In3Si2Y (space group P6/mmm)
functional: PET-OMat-S (machine-learned potential)
remark: without LO-TO splitting
highest-frequency Γ mode without LO–TO splitting: 242 cm⁻¹

cadmium sulphide (CdS) (space group P6_3mc), under an applied pressure of 0.5 GPa
functional: PBE
remark: without LO-TO splitting
highest-frequency Γ mode without LO–TO splitting: 285 cm⁻¹
expt.: CdS (F-43m): highest zone-centre phonon 246 cm⁻¹ (film, 4.1 nm, 100 K, in situ resonant Raman)

CoMn2NiSb2 (space group R3m)
functional: MACE-MPA-0 (machine-learned potential)
V/N: 17.0 Å^3/atom

zinc-blende Si0.5Ge0.5, +3.6% isotropic strain within the (110) plane
functional: GFN1-xTB (tight binding)
lowest optical-branch frequency at the BZ center (negative for an imaginary mode): 281.0 cm⁻¹

nickel(II) oxide (NiO) (space group F-43m)
functional: HSE06
magnetic moment per atom: 1.00 μ_B/atom

CoAl (space group Pm-3m), on the lattice of RuAl
functional: WC
magnetic moment per atom: 0.00 μ_B/atom

C3GeSi4 (space group Cm), -2% strain applied along the [001] axis
functional: PET-OMAD-S (machine-learned potential)
V/N: 12.3 Å^3/atom

CaCoPdSb2 (space group I-4m2), at the lattice parameters of CaPdCoAs2
functional: optB86b-vdW
calculated band gap Eg: 0.00 eV